Simulation summary

When a 2D sheet of HfSn₂SSe₅ (Cm, #8) (layer count 2) is calculated with rev-vdW-DF2 (remark: doubtful), the VBM depth below vacuum is 6.1 eV. We ran DFT-PBE on NaScPd2 (P4/mmm) and found that its E_f is -0.6 eV atom⁻¹. When ordered Zr₀.₆Ti₀.₄C (C2/m, #12) is calculated with DFT-PBE, the cell length a is 10.21 Å, the lattice parameter b is 4.586 Å, the unit-cell edge length c is 7.213 Å, the theoretical density is 5.962 g cm⁻³, the mean nearest-neighbour (NN) spacing is 2.243 Å and the β angle of the conventional unit cell is 134.9 °. When SbI3Cl7F (P1) is calculated with DFT (LDA), the hole effective mass (harmonic mean over directions) is 3.044 m_0. We ran DFT-PBEsol on a Pb dopant on an In site in ordered In₀.₅Ga₀.₅Te (R3̄m, #166) (1-in-7 replacement) and found that its substitution energy is 0.2 eV. When a 2D sheet of beta-lead(II) oxide (Pbcm, #57) (1L nanosheet) is calculated with DFT (LDA), the hole effective mass (harmonic mean over directions) is 1.313 m_0. We ran DFT-PBEsol on Ba₂ReGeO₆ (P3̄m1, #164) and found that its theoretical density is 7.080 g cm⁻³, its cell length a is 5.719 Å, its unit-cell edge length c is 5.213 Å, its average distance d_avg from Re to the 6 nearest atoms is 2.030 Å and its average distance d_avg from Ge to the 6 nearest atoms is 1.931 Å. We ran DFT-PBEsol on a neutral vacancy on the La sublattice in LaAl₂Ge₂ (P3̄m1, #164) (-1.5% biaxial strain in the (0001) plane, 45-atom supercell) and found that its D(E) averaged from about 0.4 eV below to about 0.4 eV above EF is 0.318 states/eV per atom. We ran DFT (r2SCAN) on calcium chromite spinel and found that its largest atomic spin magnetic moment is 2.909 Bohr magnetons. In experiments on CaCr2O4 (Pnma), the ordered moment is 2.88 μB (for Cr, 1.5 K, neutron powder diffraction). When the (001) surface of Ag2CO3 (P21/m) (14.8 Å film) is calculated with DFT (r2SCAN), the calculated bandgap is 1.1 eV. Experimentally, bulk Ag2CO3 (monoclinic, P21/m) has a band gap of 2.5 eV. When AuIn₄(110) surface (Ccce, #68) (film 8.3 angstroms in thickness) is calculated with WC, the work function Φ is 4.0 eV. When TiSi₂O₆ (C2, #5) is calculated with DFT-PBE, the mean atomic volume is 15 Å³ per atom. When Ga₃AsP₂(100) surface (Cmc2₁, #36) (film 5.8 angstroms in thickness) is calculated with vdW-DF-cx, the E_vac − E_CBM is 4.4 eV. When TaVN2 (P31m) is calculated with AM05, the D(E) averaged from about 0.4 eV below to about 0.4 eV above EF is 0.221 states/eV per atom. When a sheet of Sb2SSeTe (R3m) (2 layers) is calculated with PBE+D3(BJ), the electron effective mass m* is 0.12 m_0. When wurtzite beryllium selenide is calculated with PET-MAD-S 1.6+D3(BJ) (machine-learned potential), the mean atomic volume is 17 Å³ per atom. When Tl₃NSe₃ (R3m, #160) is calculated with DFT-PBE, the mean atomic volume is 28 Å³ per atom. We ran optB88-vdW on the (100) surface of WMoSi4 (C2/m) (3.9 Å film) and found that its D(E) averaged from about 0.2 eV below to about 0.2 eV above EF is 1.132 states/eV per atom. We ran DFT (r2SCAN) on a neutral vacancy on the Hf sublattice in HfPtSi (Pnma, #62) (24-atom simulation cell) and found that its mean outward relaxation of the nearest neighbours around the defect is -0.027 Å and its largest displacement of a host atom is 0.129 Å. When a 2D sheet of BiSc₂SbTe₆ is calculated with DFT (r2SCAN) (remark: doubtful), the E_vac − E_CBM is 4.3 eV. We ran DFT (LDA) on the (11-20) surface of Cs2O (R-3m) (10.7 Å film) and found that its VBM depth below vacuum is 2.0 eV. We ran hybrid DFT (HSE06) on HAl5O8 (P63mc) and found that its calculated widest DOS gap near the Fermi level EF is 6.971 eV and its calculated highest occupied to lowest unoccupied eigenvalue gap is 6.971 eV. We ran DFT-PBE on Ca₂Y₂CAs₂ (P6̄m2, #187) (remark: doubtful: the average over energy may be far from the value at the Fermi level itself, and can even change the other way) and found that its D(E) averaged from about 0.4 eV below to about 0.4 eV above EF is 0.179 states/eV per atom. We ran DFT-PBEsol on ordered Sn₀.₅Si₀.₅O₂(010) surface (Cmmm, #65) (film 13.0 angstroms in thickness) and found that its VBM depth below vacuum is 7.3 eV. We ran DFT-PBE on Ga₃As₂P(100) surface (I4̄m2, #119) (film 8.0 angstroms in thickness) and found that its E_vac − E_CBM is 3.9 eV. When thortveitite-type indium disilicate is calculated with PBE+D3(BJ) (remark: doubtful: it includes the strain energy of another functional's geometry), the E_f is -2.2 eV atom⁻¹. When TaSiC₂ (P6₃mc, #186) is calculated with PET-OMat-S (machine-learned potential) (remark: without LO-TO splitting), the top zone-centre optical mode is 714 cm^-1. We ran PBE+D3(BJ) on the (001) surface of SrCuO2 (Cmcm) (5.9 Å film) and found that its D(E) averaged from about 0.2 eV below to about 0.2 eV above EF is 0.722 states/eV per atom. When Au4PbBi (I-4m2) (under -0.8% of biaxial strain in the (001) plane) is calculated with DFT-PBE, the cell length a is 5.697 Å and the unit-cell edge length c is 8.147 Å. We ran DFT-PBEsol on Sc₂InN₃ (P2₁/m, #11) and found that its cell length a is 5.518 Å, its lattice parameter b is 3.216 Å, its unit-cell edge length c is 7.842 Å, its theoretical density is 5.890 g cm⁻³, its mean nearest-neighbour (NN) spacing is 2.222 Å and its β angle of the conventional unit cell is 90.50 °. We ran DFT-PBEsol on a neutral vacancy on the As sublattice (site 1 of 4) in ordered GaP₀.₂As₀.₈ (Cm, #8) (30-atom simulation cell) (remark: doubtful) and found that its total magnetization of the cell is 0.241 Bohr magnetons and its largest atomic spin magnetic moment is 0.019 Bohr magnetons. When a neutral vacancy on the Hf sublattice (15-fold site) in Hf₅Ga₃ (P6₃/mcm, #193) (32-atom host supercell, Ga-rich regime) is calculated with MACE-MPA-0 (machine-learned potential), the defect formation energy is 2.4 eV.